Computed values

WMoRu6 in P-6m2, -1.5% uniaxial strain along [1-100]
functional: PET-OMAD-S (machine-learned potential)
E_strained − E_unstrained: 3.559 meV atom⁻¹
σ_uniaxial (tensile > 0): -5.670 GPa

GdGa3B4O12 in R32
functional: PBE+U
magnetization M: 0.35 Bohr magnetons per atom

beta′-AgZn
functional: WC
density of states N(E) averaged over approximately EF ± 0.2 eV: 0.244 states/eV per atom
mean Fermi speed: 14.60 10⁵ m/s

W3Ag in P2/m, No. 10
functional: LDA
V/N: 15.6 A^3/atom

Sr3RuCrO7 in Amm2, No. 38
functional: r2SCAN
maximum site-projected spin moment: 2.630 μB

Zn3STe2 in C222, No. 21, (001)-plane biaxial strain: +1.2%
functional: PBE
harmonic mean of the directional hole effective masses: 0.227 m_0
E_strained − E_unstrained: 1.409 meV atom⁻¹
mean biaxial stress (tension positive): 0.716 GPa

Zr2NTe in Pmm2, No. 25
functional: LAK
remark: doubtful
mean Fermi speed: 3.131 10⁵ m/s

Mn3Sn in I4/mmm, No. 139
functional: PBEsol
V/N: 13.6 A^3/atom
experimental value: Mn3Sn (P63/mmc): volume = 15.77 Å³/atom (diffraction)

AuAl in Cmmm, No. 65
functional: AM05
density of states N(E) averaged over approximately EF ± 0.2 eV: 0.216 states/eV per atom
mean Fermi speed: 12.93 10⁵ m/s

MnPtNi6 in Fm-3m
functional: PET-OMat-S (machine-learned potential)
remark: without LO-TO splitting
highest-frequency Γ mode without LO–TO splitting: 282 cm-1

KFeSe2 in C2/c, No. 15, (001)-plane biaxial strain: +0.75%
functional: PBEsol
magnetization M: 0.00 Bohr magnetons per atom

Cd2MnSeTe2 in Imm2, -2% biaxial strain in the (001) plane
functional: LDA
remark: doubtful: the gap is so narrow that the bands may be inverted
harmonic mean of the directional hole effective masses: 0.091 m_0

LiAlS2 in R-3m, No. 166
functional: optB88-vdW
elastic modulus C13: 19.46 GPa
elastic modulus C33: 107.4 GPa
elastic modulus C44: 34.75 GPa
Poisson's ratio from the Hill-averaged bulk and shear moduli: 0.198
longitudinal sound speed in the polycrystalline material: 7.127 km s⁻¹
polycrystalline transverse sound velocity: 4.373 km s⁻¹

ordered Mg0.5Cd0.5GeP2 in I-4, No. 82, (001)-plane biaxial strain: +1.2%
functional: HSE06@PBE
calculated minimum direct energy gap: 2.000 eV

ordered Ge0.5Si0.5O2 in Pmn2_1, No. 31
functional: PBEsol
harmonic mean of the directional hole effective masses: 1.264 m_0

YTaO4 in P2_1, No. 4, (001)-plane biaxial strain: -1%
functional: PBEsol
calculated minimum direct energy gap: 3.375 eV
experimental value: unstrained YTaO4 (C2/c): optical gap = 5.0 eV (single crystal, absorption edge from Tauc plots of polarized transmittance)